Q: What does GGA-PBE give for CsCl-type ruthenium monosilicide [Pm-3m, No. 221] (under uniaxial strain of -3% in the [110] direction, other dimensions fixed)?
A: The total energy per atom referenced to zero strain is 14.39 meV per atom and the stress along the uniaxial loading direction (positive for tension) is -12.69 GPa.

Q: What does GGA-PBE give for W2Mg [Fd-3m, No. 227]?
A: The bulk modulus B0 is 166 GPa.

Q: What does MACE-MPA-0 (machine-learned potential) give for GaAl2In3O9 [P-3m1, No. 164]?
A: The E_form is -1.8 eV/atom.

Q: What does PET-OMAD-S (machine-learned potential) give for VWTi2Si4 [Pmmm, No. 47]?
A: The E_form is -0.4 eV/atom.

Q: What does PBE+D3(BJ) give for ordered GaSe0.5S0.5 [P3m1, No. 156] (+1% axial strain in the [11-20] direction)?
A: The average volume per atom is 23 Å^3/atom.

Task: estimate the vdW-DF-cx result for Ru2SrBaO6 [Amm2, No. 38] (under uniaxial strain of +1% in the [001] direction, other dimensions fixed).
Answer: N(E) within ~0.2 eV of EF 0.676 states/eV per atom, total energy per atom referenced to zero strain 0.900 meV per atom and stress along the uniaxial loading direction (positive for tension) 2.148 GPa

Task: estimate the LDA result for tantalum phosphide [P-6m2, No. 187].
Answer: N(E) within ~0.2 eV of EF 0.150 states/eV per atom

Q: What does GW (G0W0@PBE) give for silica [P6222, No. 180]?
A: The calculated minimum direct band gap is 8.853 eV.
Experimentally, SiO2 (P42/mnm) has an optical gap of 8.75 eV (single crystal, 290 K, optical absorption threshold).

Q: What does LDA give for Al2B3Sb5 [R3m, No. 160]?
A: The calculated band gap is 0.0 eV.

Q: What does GGA-PBE give for ditungsten nitride [P42/mnm, No. 136]?
A: The N(E) within ~0.2 eV of EF is 0.621 states/eV per atom.

Task: estimate the GGA-PBEsol result for ordered In0.5Ga0.5Sb [P3m1, No. 156] (biaxially strained by +2% in the (0001) plane).
Answer: total energy per atom referenced to zero strain 7.240 meV per atom and mean in-plane stress σ∥ (positive = tensile) 1.786 GPa

Q: What does GGA-PBE give for Pb2Zn2Ru3Fe [I4mm, No. 107] (with the lattice vectors of FeRu3Zn2Ge2)?
A: The mean distance to the closest neighbouring atom is 2.549 Å and the avg. NN distance at the Pb site (8 neighbors) is 2.703 Å.

Task: estimate the SevenNet-0 (machine-learned potential) result for Ge2ZrHfO6 [P4/mmm, No. 123].
Answer: lowest optical phonon frequency at Γ (imaginary shown as negative) -292.6 cm⁻¹

Q: What does GGA-PBE give for SrAgAs [P63/mmc] (remark: without LO-TO splitting)?
A: The top zone-centre optical mode is 169 cm⁻¹.

Q: What does LDA give for an isolated sheet of cobalt(II) bromide?
A: The magnetization M is 1.0 μB/atom.

Task: estimate the HSE result for Cs2NaGaF6 [Fm-3m].
Answer: calculated minimum direct band gap 8.006 eV